First-principles data

compound & space group & system & experiment & functional & result \\
\hline
Zr2Pt3Ga2 & P63/mmc & - & - & GGA-PBE & formation energy -0.94 eV/atom \\
Ca$_{2}$BeSc$_{2}$N$_{4}$ & I4/mmm, #139 & - & - & r²SCAN & density 3.38 g/cm³; energy above competing phases 127 meV/atom; cohesive energy 5.39 eV/atom \\
Cu$_{2}$MnTe$_{2}$ & P$\bar{3}$m1, #164 & - & - & r2SCAN+rVV10 & computed band gap 0.00 eV \\
LiTaSe$_{2}$ & R3m, #160 & - & - & r²SCAN & density 7.95 g/cm³; cohesive energy 4.78 eV/atom \\
Na14Mn2O9 & P-3 & - & - & r²SCAN & magnetic moment 0.40 μB/atom \\
LaBi$_{2}$ & I4/mmm, #139 & - & - & r2SCAN+rVV10 & formation energy -0.76 eV/atom \\
MgHfO$_{3}$ & C2/m, #12 & - & - & PBE0 & computed band gap 6.80 eV \\
LiCaVO$_{4}$ & P1, #1 & - & - & r²SCAN & volume 12.3 Å³/atom \\
Tl3TaS4 & I-43m & - & - & PBEsol, harmonic & lowest optical phonon at Γ (negative if imaginary) by PBEsol 28 cm⁻¹; highest phonon at Γ without the LO shift by PBEsol 421 cm⁻¹; lowest phonon among the waves that double the cell (negative if imaginary) by PBEsol -8 cm⁻¹; most imaginary phonon (negative, or 0 if there is none) by PBEsol -8 cm⁻¹; top of the phonon spectrum by PBEsol 423 cm⁻¹ \\
Li2CoFeO4 & P2/m & - & - & r²SCAN & magnetic moment 0.00 μB/atom \\
Sc$_{5}$Rh$_{3}$S$_{12}$ & P$\bar{1}$, #2 & - & - & r²SCAN & magnetic moment 0.00 μB/atom \\
Li$_{2}$CN$_{2}$ & P4$_{2}$/mnm, #136 & - & - & HSE & computed band gap 6.27 eV \\
FeCl2 & C2/m & - & - & r2SCAN+U+rVV10 & spin polarisation of a current along its best direction 0.0 %; largest altermagnetic splitting 0.00 eV; mean altermagnetic splitting 0.000 eV \\
Li$_{4}$BeTeBr$_{4}$ & P3m1, #156 & - & - & r²SCAN & magnetic moment 0.00 μB/atom \\
EuCo$_{2}$P$_{2}$ & I4/mmm, #139 & - & - & GGA-PBE & volume 15.4 Å³/atom \\
YNiO$_{3}$ & Pm$\bar{3}$m, #221 & - & - & PBE+U & density 6.00 g/cm³; states at Fermi level 0.11 per eV per atom \\
TlAuTe & P63/mmc & no spin & - & r²SCAN & volume 30.4 Å³/atom \\
Ni2SeS & P-6m2 & - & - & GGA-PBE & volume 14.5 Å³/atom \\
NiWO$_{4}$ & I4$_{1}$/a, #88 & - & NiWO4 (P2/c): volume 10.65 Å³/atom (diffraction) & r2SCAN+U & volume 11.3 Å³/atom \\
TlAuI$_{2}$ & C2/m, #12 & - & - & HSE & formation energy -0.43 eV/atom \\
YCrOSe$_{2}$ & C2/m, #12 & - & - & r²SCAN & volume 17.6 Å³/atom \\
GdTiSi$_{2}$ & Pmn2$_{1}$, #31 & - & - & GGA-PBE & magnetic moment 0.00 μB/atom \\
NaGaS$_{2}$ & I$\bar{4}$2d, #122 & - & - & HSE & computed least direct gap 3.81 eV \\
Na4Fe2BeAs4 & I-42m & - & - & PBE0 & band gap by PBE0 1.66 eV \\
Mn3O4 & I41/a & - & Mn3O4 (I41/amd): formation enthalpy -1387 kJ/mol (298 K) & r2SCAN+U & formation energy -2.05 eV/atom \\
Rb$_{3}$Co$_{4}$O$_{8}$ & P$\bar{4}$, #81 & - & - & r2SCAN+U & density 3.98 g/cm³; energy above competing phases 61 meV/atom \\
Zn2O(SeO4) & C2/c & no spin & - & r²SCAN & density 4.94 g/cm³; cohesive energy 3.56 eV/atom \\
FeBr$_{2}$ & C2/m, #12 & - & FeBr2 (P-3m1): ordered moment 4.2 μB (for Fe, 4.2 K), saturation moment per atom 1.416 μB (in a saturating field, 4.2 K, magnetization above the metamagnetic transition at 3.15 T) & r2SCAN+U & largest atomic moment 3.65 μB; magnetisation 0.00 T; lead of parallel spins over the best other order -1 meV per magnetic atom \\
Ag2Cd(CN)4 & P2/m & - & - & r²SCAN & density 3.61 g/cm³; energy above competing phases 427 meV/atom; cohesive energy 4.72 eV/atom \\
LuMgAl & Imma, #74 & - & - & GGA-PBE & volume 21.8 Å³/atom \\
MoIr$_{3}$Al$_{4}$ & Im$\bar{3}$m, #229 & - & - & GGA-PBE & magnetic moment 0.00 μB/atom \\
NpVB$_{4}$ & P6/mmm, #191 & - & - & r²SCAN & computed band gap 0.00 eV \\